{"formula": "BaPI", "sg": "Cc", "case": "+1.2% (100) biaxial strain", "xc": "SevenNet-l3i5 (machine-learned potential)", "average volume per atom [Å^3/atom]": 37.7}
{"formula": "GaP", "sg": "R-3m", "case": "-0.8% biaxial strain in the (10-10) plane", "xc": "CHGNet 0.3.0 (machine-learned potential)", "average volume per atom [Å^3/atom]": 20.9, "observed": "unstrained GaP (F-43m): volume 20.24 Å³/atom (diffraction)"}
{"formula": "ScHfCu2", "sg": "P4/mmm", "case": "-0.5% uniaxial strain along [100]", "xc": "PBEsol", "average volume per atom [Å^3/atom]": 16.5}
{"formula": "zinc-blende CdS", "sg": "F-43m", "case": "-1.5% uniaxial strain along [001]", "xc": "PW91", "average volume per atom [Å^3/atom]": 26.0, "observed": "unstrained CdS (F-43m): volume 24.81 Å³/atom (diffraction)"}
{"formula": "ZrTi3Si4", "sg": "Pmmm", "xc": "PBEsol", "average volume per atom [Å^3/atom]": 15.0}
{"formula": "Zr2Pt3S2Se8", "sg": "P-3m1", "case": "uniaxial strain ε = +2.4% along [11-20]", "xc": "GFN1-xTB (tight binding)", "remark": "doubtful: it relaxed to a cell whose proportions differ from the given one's by over 8%", "average volume per atom [Å^3/atom]": 20.2}
{"formula": "hafnium tantalum niobium carbide (HfTa2Nb2C5)", "sg": "R3m", "xc": "PBE", "average volume per atom [Å^3/atom]": 11.5}
{"formula": "niobium vanadium oxide (NbVO5)", "sg": "Cm", "case": "-3.6% (001) biaxial strain", "xc": "PET-MAD-S 1.6 (machine-learned potential)", "average volume per atom [Å^3/atom]": 13.0}
{"formula": "yttrium scandium lanthanum oxide (YScLa2O6)", "sg": "P-3m1", "xc": "PBEsol", "average volume per atom [Å^3/atom]": 15.8}
{"formula": "B20 manganese monosilicide", "case": "uniaxial strain ε = +2% along [110]", "xc": "PET-OMat-S (machine-learned potential)", "average volume per atom [Å^3/atom]": 11.7, "observed": "unstrained MnSi (P213): volume 11.82 Å³/atom (diffraction)"}
{"formula": "intermetallic Fe2Co2Pd3Ni", "sg": "P2/m", "case": "-0.8% (001) biaxial strain", "xc": "PBE", "average volume per atom [Å^3/atom]": 12.9}
{"formula": "iron cobalt boride (FeCoB)", "sg": "Ima2", "xc": "PET-OMat-S (machine-learned potential)", "average volume per atom [Å^3/atom]": 8.9}
{"formula": "Cd4PTe2Br", "sg": "Pmm2", "xc": "PBEsol", "average volume per atom [Å^3/atom]": 31.8}
{"formula": "niobium tantalum carbide (NbTa5C6)", "sg": "P-3m1", "xc": "PET-OMAD-S (machine-learned potential)", "average volume per atom [Å^3/atom]": 11.0}
{"formula": "TiSi2O6", "sg": "C222", "case": "+0.75% biaxial strain in the (001) plane", "xc": "PBEsol", "average volume per atom [Å^3/atom]": 15.8}
{"formula": "barium hafnium ruthenium oxide (Ba2HfRuO6)", "sg": "P4/mmm", "case": "-1.6% (001) biaxial strain", "xc": "SevenNet-0 (machine-learned potential)", "remark": "not the ground state", "average volume per atom [Å^3/atom]": 13.9}